Ga$_4$B$_3$P$_7$ in No. 160
functional: DFT-HSE06
theoretical electronic band gap: 1.3 eV

Mg$_3$Zn$_3$GeS$_8$ in No. 12
functional: DFT-HSE06
theoretical electronic band gap: 1.2 eV

Na$_4$Au$_2$PAs in No. 38
functional: GW (G0W0@r²SCAN)
theoretical electronic band gap: 0.8 eV

barium ruthenium rhodium germanide (Ba$_2$RuRhGe$_2$) in No. 115
functional: BEEF-vdW
theoretical electronic band gap: 0.0 eV

AgInSTe in No. 9
functional: BEEF-vdW
theoretical electronic band gap: 0.2 eV

HP-Bi$_2$O$_3$, -0.8% biaxial strain in the (10-10) plane
functional: r²SCANh+SOC
theoretical electronic band gap: 2.7 eV
experiment: Bi2O3 (phase not stated): band gap 2.8 eV (n-type)

PbB$_2$ZrS$_3$O$_3$ in No. 1
functional: DFT-HSE06
theoretical electronic band gap: 3.4 eV

CaS2O6 in R3
functional: rVV10
theoretical electronic band gap: 5.1 eV

NaCl-type SrO, at 8 GPa
functional: LDA (VWN)
theoretical electronic band gap: 3.1 eV
experiment: SrO (Fm-3m) at ambient pressure: band gap 5.8 eV

lithium cobalt nickel germanide (Li$_3$CoNi$_5$Ge$_3$) in No. 44
functional: DFT-PBEsol
theoretical electronic band gap: 0.0 eV

Zr-Zn-Cu-In compound ZrZnCuIn in No. 216
functional: rev-vdW-DF2
theoretical electronic band gap: 0.0 eV

GeBi$_2$Se$_4$ in No. 166, at 1.5 GPa
functional: DSH
theoretical electronic band gap: 0.6 eV

Mg$_2$Zn$_3$CdSe$_4$Te$_2$ in No. 1
functional: DFT-r2SCAN
theoretical electronic band gap: 1.9 eV

magnesium aluminum selenide (MgAl$_2$Se$_4$) in No. 121
functional: DFT-HSE06
theoretical electronic band gap: 3.1 eV

SiGe in R-3m
functional: HSE03
theoretical electronic band gap: 0.7 eV
experiment: Si0.5Ge0.5 (alloy, amorphous): optical gap 1.45 eV (film, hydrogenated a-Si,Ge:H, about 50 at.% Ge, glow discharge, Tauc plot)

V-Cr-W compound V$_3$Cr$_2$W$_7$ in No. 71, +3.6% biaxial strain in the (100) plane, other dimensions held
functional: DFT (LDA)
theoretical electronic band gap: 0.0 eV

LiInSe2 in P-4m2, on the lattice of LiGaSe2
functional: vdW-DF-C09
theoretical electronic band gap: 1.5 eV
experiment: unstrained LiInSe2 (Pna21): band gap 2.85 eV

Si$_3$C in No. 166
functional: HSEsol
theoretical electronic band gap: 0.0 eV

Ti$_4$V$_4$C$_3$N in No. 107
functional: HISS
theoretical electronic band gap: 0.0 eV

Ga-In compound Ga$_4$In in No. 12
functional: DFT-HSE06
theoretical electronic band gap: 0.0 eV

Sc$_2$SbAsO$_6$ in No. 160
functional: DSH
theoretical electronic band gap: 6.2 eV

Mg$_4$GeSe$_5$ in No. 87, +1.5% biaxial strain in the (001) plane
functional: TASK
theoretical electronic band gap: 1.6 eV

magnesium cadmium zinc oxide (Mg$_2$CdZnO$_4$) in No. 160
functional: B1WC
theoretical electronic band gap: 2.9 eV

strontium calcium sulfide (SrCaS$_2$) in No. 166
functional: DFT-PBEsol
theoretical electronic band gap: 2.2 eV

BaRh$_2$GeAs in No. 107, +3% biaxial strain in the (001) plane, other dimensions held
functional: r²SCAN+SOC
theoretical electronic band gap: 0.0 eV

AlB2N3 in Cm, at 5 GPa
functional: RS-DDH
theoretical electronic band gap: 4.3 eV

Hf-Au-Al compound HfAuAl in No. 216
functional: DFT-HSE06
theoretical electronic band gap: 1.1 eV

strontium sulfide (SrS$_2$) in No. 15
functional: DFT-HSE06
theoretical electronic band gap: 2.5 eV
experiment: SrS2 (C2/c): band gap 2.47 eV (nanostructure, diffuse reflectance)

HgZnSSe in No. 160, -1.5% biaxial strain in the (0001) plane, other dimensions held
functional: r²SCANh
theoretical electronic band gap: 0.7 eV

Fr$_6$Se$_2$IBr in No. 187, -1% biaxial strain in the (0001) plane
functional: DD-r²SCANH
theoretical electronic band gap: 3.4 eV

GaAlAsSb in R3m, -2% biaxial strain in the (0001) plane
functional: DFT-PBEsol
theoretical electronic band gap: 0.0 eV

GaSF in No. 156
functional: HSE06+D3
theoretical electronic band gap: 4.6 eV